r2SCAN+U predicts that Ni2O3 [R-3c] has a largest atomic moment of 2.07 μB and a magnetisation of 1.45 T.
r2SCAN+U predicts that the mercury manganese fluoride Hg2MnF6 [I4/m, No. 87] has a largest atomic moment of 2.52 μB, a magnetisation of 0.00 T and a lead of parallel spins over the best other order of -2 meV per magnetic atom.
r2SCAN+U+rVV10 predicts that RbFeCl4 [Pnma] has a largest atomic moment of 3.90 μB, a magnetisation of 0.00 T and a lead of parallel spins over the best other order of -7 meV per magnetic atom.
r2SCAN+rVV10 gives Ag2TcI2Cl4 [I4/mmm] a largest atomic moment of 2.26 μB, a magnetisation of 0.15 T, a size of the spin polarisation at Fermi level of 52 % and a lead of parallel spins over the best other order of 4 meV per magnetic atom.
r2SCAN predicts that VMnCoGa [F-43m] has a largest atomic moment of 2.23 μB, a magnetisation of 0.00 T and a size of the spin polarisation at Fermi level of 95 %. Measurements on VMnCoGa (alloy, Fm-3m) find a saturation moment per atom of 0.0925 μB (5 K, magnetization).
r2SCAN predicts that the hafnium iron silicide HfFe2Si2 [I4/mmm, No. 139] has a largest atomic moment of 2.51 μB, a magnetisation of 0.00 T, a size of the spin polarisation at Fermi level of 0.0 % and a lead of parallel spins over the best other order of -18 meV per magnetic atom.
r2SCAN gives half-Heusler MnCoSb [F-43m] a largest atomic moment of 3.68 μB, a magnetisation of 0.73 T and a size of the spin polarisation at Fermi level of 68 %. In experiments on MnCoSb (F-43m), the saturation moment per atom is 1.33 μB (C1b).
r2SCAN gives the zinc manganese telluride ZnMn3Te4 [I-42m, No. 121] a largest atomic moment of 4.40 μB.
PBE gives the gadolinium yttrium sulfide GdY3S6 [R3, No. 146] a largest atomic moment of 6.88 μB, a magnetisation of 0.32 T and a lead of parallel spins over the best other order of 0.0 meV per magnetic atom.
HSEsol gives Cs3Cu3Sb2 [C2/m] a largest atomic moment of 0.02 μB and a magnetisation of 0.01 T.
r2SCAN+rVV10 gives Eu4Sb2O [I4/mmm, No. 139] a largest atomic moment of 6.81 μB, a magnetisation of 1.67 T, a size of the spin polarisation at Fermi level of 99 % and a lead of parallel spins over the best other order of 6 meV per magnetic atom.
r2SCAN gives RhIrPt [I4mm] a largest atomic moment of 0.89 μB, a magnetisation of 0.15 T, a size of the spin polarisation at Fermi level of 3 % and a lead of parallel spins over the best other order of 6 meV per magnetic atom.
r2SCAN predicts that UON [F-43m] has a largest atomic moment of 0.98 μB, a magnetisation of 0.31 T and a lead of parallel spins over the best other order of 32 meV per magnetic atom.
r2SCAN+U predicts that LuFe2O4 [P2/m] has a largest atomic moment of 3.85 μB, a magnetisation of 0.00 T and a lead of parallel spins over the best other order of -79.4 meV per magnetic atom. Experiment gives LuFe2O4 (R-3m) a net moment of 0.414 μB/atom (a saturated moment, from the magnetisation).
r2SCAN+U gives CdCoF6 [R-3] (remark: the magnetic order is undecided) a largest atomic moment of 0.91 μB, a magnetisation of 0.00 T and a lead of parallel spins over the best other order of 0.0 meV per magnetic atom.
r2SCAN+U predicts that the lithium copper cobalt fluoride LiCuCoF6 [Cmmm, No. 65] has a largest atomic moment of 3.08 μB, a magnetisation of 0.00 T and a lead of parallel spins over the best other order of -11 meV per magnetic atom.
PBE predicts that the lithium manganese oxide Li5MnO3 [C2/m, No. 12] has a largest atomic moment of 2.63 μB, a magnetisation of 0.00 T, a size of the spin polarisation at Fermi level of 0.0 % and a lead of parallel spins over the best other order of -179 meV per magnetic atom.
r2SCAN+U predicts that the calcium manganese fluoride CaMnF5 [C2/c, No. 15] has a largest atomic moment of 3.25 μB, a magnetisation of 0.00 T and a lead of parallel spins over the best other order of -20 meV per magnetic atom.
PBE gives Ca2CoNi3 intermetallic [R-3m, No. 166] a largest atomic moment of 1.39 μB, a magnetisation of 0.25 T, a size of the spin polarisation at Fermi level of 40 % and a lead of parallel spins over the best other order of 22 meV per magnetic atom.
r2SCAN gives FeZnAs [P4/nmm] a largest atomic moment of 2.82 μB, a magnetisation of 0.00 T, a size of the spin polarisation at Fermi level of 0.0 % and a lead of parallel spins over the best other order of -9.3 meV per magnetic atom.
r2SCAN+U predicts that Be2V3F13 [R-3m] (remark: the magnetic order is undecided) has a largest atomic moment of 1.54 μB, a magnetisation of 0.19 T and a lead of parallel spins over the best other order of 0.0 meV per magnetic atom.
r2SCAN+U gives the lithium cobalt aluminum oxide LiCo2AlO4 [P-42m, No. 111] a largest atomic moment of 2.46 μB, a magnetisation of 0.00 T and a lead of parallel spins over the best other order of -48 meV per magnetic atom.
r2SCAN+rVV10 predicts that the sodium gadolinium iodide Na2GdI5 [C2/m, No. 12] has a largest atomic moment of 7.00 μB, a magnetisation of 0.00 T and a lead of parallel spins over the best other order of -1 meV per magnetic atom.
r2SCAN+rVV10 gives the rubidium manganese beryllium arsenide RbMnBe3As3 [P4mm, No. 99] a largest atomic moment of 3.72 μB, a magnetisation of 0.00 T and a lead of parallel spins over the best other order of -450.4 meV per magnetic atom.